Simulation summary

| Compound | Symmetry | Functional | V/N [A^3/atom] | experiment |
|---|---|---|---|---|
| tetragonal Au4RbCsP2 | I-4m2 | r2SCAN+rVV10 | 31.6 | - |
| orthorhombic CaCr2O9P2 | Pnma | r2SCAN+U | 11.6 | - |
| tetragonal PdTb2BaO5 | P4/mbm | DFT-r2SCAN | 14.0 | volume = 14.06 Å³/atom (diffraction) |
| monoclinic U2PaTl2Se6 | C2/m | r2SCAN+rVV10 | 32.1 | - |
| orthorhombic ordered MnGa0.25Al0.75 | Pmmm | DFT-r2SCAN | 13.9 | - |
| orthorhombic BiAg2O3 | Pnn2 | DFT-r2SCAN | 15.2 | volume = 15.10 Å³/atom (diffraction) |
| rhombohedral Ni7Y2 | - | DFT-r2SCAN | 13.8 | - |
| monoclinic SnBi3Se6 | P21/m | r2SCAN+rVV10 | 29.1 | - |